| Formula | Space group | Case | Method | Remark | Result | experiment |
|---|---|---|---|---|---|---|
| Mg2Zn3S5 | Cm | neutral Mg-on-Zn antisite (site 3 of 3), 30-atom cell, from the pure elements | r2SCAN | - | formation enthalpy -1.3 eV | - |
| BiSbSe2Te | P2/m, #10 | freestanding sheet, 1 layer thick | PBE+D3(BJ) | - | ionization potential 5.6 eV | - |
| Ga2AlAs2Sb | Imm2 | (010) surface, 10.3 Å film | PBEsol+D3(BJ) | - | ionization potential 4.8 eV | - |
| MoSTe | - | bromine substitutional on sulfur in a sheet, 1-in-12 replacement | PET-MAD-S 1.6 (machine-learned potential) | - | ΔE_sub 0.7 eV | - |
| (100) ordered GaP0.4As0.6 surface | Imm2, #44 | film thickness 3.9 Å | r2SCAN | - | ionization potential 5.6 eV | - |
| Nb3Ga2 | P4/mbm | Ta substituting for Nb (4-fold site), 1 in 18 | PBE | - | electronic density of states near the Fermi level (within about 0.4 eV) 0.425 states/eV per atom | - |
| ZrSeTe | P3m1 | sheet, 5 layers | LDA (VWN) | - | electronic density of states near the Fermi level (within about 0.2 eV) 0.268 states/eV per atom | - |
| (110) AlPt surface | P4/mmm, #123 | film thickness 13.7 Å | PBEsol | doubtful: it includes the strain energy of another functional's geometry | γ_surf 1.1 J m⁻² | - |
| (100) ordered Mg0.2Hg0.6Zn0.2Te surface | Imm2, #44 | film thickness 4.5 Å | optB88-vdW | - | calculated lowest direct band-gap energy E_dir 1.829 eV | - |
| Cs2Te3 | Cmc2_1, #36 | - | revTPSS | - | conduction-band effective mass 0.44 m_0 | - |
| ordered K0.8Na0.2Cl | C2/m, #12 | neutral missing potassium atom (site 2 of 2), 30-atom supercell | PBEsol | - | total magnetic moment per cell 0.996 μB; largest atomic spin magnetic moment 0.117 μB | - |
| WAs | P63mc | (10-10) surface, 10.5 Å film | LDA | - | work function 4.7 eV | - |
| (10-10) CoNi surface | R-3m, #166 | film thickness 5.6 Å | PBEsol | - | electronic density of states near the Fermi level (within about 0.2 eV) 1.412 states/eV per atom; spin polarization near EF -78.47 %; largest atomic spin magnetic moment 1.844 μB | - |
| (100) Bi2Se3 surface | Pnma, #62 | film thickness 11.7 Å | r2SCAN+rVV10 | doubtful: it includes the strain energy of another functional's geometry | γ_surf 0.2 J m⁻² | - |
| CoIr | P4/mmm, #123 | - | PBEsol | - | volume per atom 12 Å³/atom | - |
| ordered In0.2Al0.8P | R3m, #160 | - | PBE+D3(BJ) | - | conduction-band effective mass 0.34 m_0 | - |
| rhombohedral Br3Cr | - | - | LDA+U | - | largest atomic spin magnetic moment 3.025 μB | ordered moment = 2.74 μB (for Cr, extrapolated to 0 K, by neutron diffraction, on a powder) |
| Bi2Te3 | R-3m | sheet, 1 layer | PBE+D3(BJ) | - | energy of cleavage 0.5 J m⁻² | - |
| Mg5Zn | P-62m, #189 | - | PBEsol | - | calculated VBM–CBM gap 0.0 eV | - |
| ordered Hf0.6Zr0.4C | Immm, #71 | - | PBEsol | - | volume per atom 12 Å³/atom | - |
| N6Nb2Ta3V | P3, #143 | neutral missing nitrogen atom (next to 1 Nb, 3 Ta and 1 V), 36-atom supercell | PBE | - | average outward breathing displacement of the defect's nearest neighbours -0.005 Å; maximum displacement of a host atom from its unrelaxed position 0.091 Å | - |
| W | - | slab cut parallel to the (110) plane, ≈11 Å thick, W → Ti substitution at the outermost W sites | RPBE | - | total magnetic moment per atom 0.2 Bohr magnetons per atom | - |
| H3O3Y | P6_3, #173 | calcium substitutional on yttrium, 1-in-4 replacement | PBEsol | - | a 6.209 Å; lattice constant c 3.504 Å; mean dopant–neighbour distance over the 12 closest atoms 2.496 Å; relative change in volume per atom 0.649 % | - |
| PdTiMoS6 | Cm | As substituting for S (site 4 of 6), 1 in 18 | r2SCAN+D3(BJ)+SOC | doubtful: it includes the strain energy of another functional's geometry | ΔE_sub 1.2 eV | - |